Simulation summary

Formula & Space group & Case & Theory & Remark & Result & experiment \\
\hline
ordered Si₀.₅Sn₀.₅ & Pmma & -2.4% (001) biaxial strain & SCAN & - & energy relative to the unstrained cell 10.43 meV/atom; mean in-plane stress, positive in tension -2.869 GPa & - \\
ordered Cd₀.₇₅Zn₀.₂₅Se & P3m1 & -1.5% (0001) biaxial strain & PBEsol & - & strain normal to the (0001) plane 1.235 % & - \\
Cu4InBi & P-6m2 & at 4 GPa & PBE & - & volume 16.5 Å³/atom & - \\
CaPt₅ & P6/mmm & - & PBEsol & - & density of states within about 0.2 eV of the Fermi level 0.577 states/eV per atom; melting point 1905 K & - \\
In₃As₂Sb & I4̄m2 & - & PBE+D3 & - & volume 31.1 Å³/atom & - \\
TiSn2PtSe8 & C2/m & - & WC & - & formation energy -0.53 eV/atom & - \\
CaCNBi & R3m & - & vdW-DF-cx & doubtful: it includes the strain energy of another functional's geometry & formation energy 0.05 eV/atom & - \\
SnGeSi2O8 & P1 & +0.5% biaxial strain in the (001) plane & PBE & - & volume 16.5 Å³/atom & - \\
AlGa₂P₂As & Imm2 & - & revPBE & - & electron effective mass 0.10 m_e & - \\
Mo₄InSe₈ & F4̄3m & - & PBEsol & doubtful & density of states within about 0.4 eV of the Fermi level 0.384 states/eV per atom; spin polarisation near the Fermi level -20.61 % & - \\
TlCu₄Se₃ & P4/mmm & under uniaxial strain of -1% in the [001] direction & LDA & - & volume 18.1 Å³/atom & - \\
SnSSe & Cc & under uniaxial strain of -0.8% in the [010] direction & PBE & - & hole mass (harmonic mean over directions) 0.929 m_e & - \\
TaW6 & I4/mmm & -1.5% biaxial strain in the (001) plane & PBE & - & volume 16.1 Å³/atom & - \\
Sn4Si4C5Ge3 & P3m1 & - & rev-vdW-DF2 & - & volume 16.9 Å³/atom & - \\
GdFeInO4 & I4mm & - & PBEsol & - & formation energy -1.99 eV/atom & - \\
TaHf₂NbSi₄ & Pmmm & - & r2SCAN & doubtful: it includes the strain energy of another functional's geometry & formation energy -0.34 eV/atom & - \\
Ti₂TaW₃ & P3m1 & - & rVV10 & - & volume 16.7 Å³/atom & - \\
Sc₃BN₄ & Pm & under 3 GPa pressure & r2SCAN & - & electron effective mass 0.86 m_e & - \\
NiPtAg₂Ru₄ & P4/mmm & - & PBE & - & density of states within about 0.4 eV of the Fermi level 1.538 states/eV per atom & - \\
orthorhombic SiSe₂ & Ibam & - & r2SCAN+D3(BJ) & - & lattice constant a 5.947 Å; lattice constant b 9.666 Å; lattice constant c 5.839 Å; density 3.681 g/cm³; mean distance to the nearest neighbour 2.280 Å; shortest distance from Si to its first shell of neighbours 2.280 Å & a = 6.003 Å (quoted from Pearson's Handbook, on the paper's own axes), density = 3.65 g/cm³ \\
Ti₃Pd₃GeSi₂ & P6̄2m & - & LDA & - & formation energy -0.84 eV/atom & - \\
Be2LaN2Cl & P-6m2 & - & HSE06@PBE & - & calculated smallest direct gap 3.249 eV & - \\
TaWCo₆ & Fm3̄m & - & MACE-MPA-0 (machine-learned potential) & without LO-TO splitting & highest zone-center phonon 256 cm-1 & - \\
fcc Co & - & - & PBEsol & - & elastic constant C44 167.2 GPa; largest spin moment on one atom 1.704 μB; transverse speed of sound in a polycrystal 3.578 km/s; elastic Debye temperature 542.3 K & C44 = 92 GPa (298 K), Debye temperature = 410 K (cubic); Co (P63/mmc): transverse speed of sound = 3000 m/s; Co (cubic close-packed (fcc), nanocrystalline, Fm-3m): ordered moment = 1.8 μB (film, 21.6 nm, for Co, 300 K, SQUID magnetometry) \\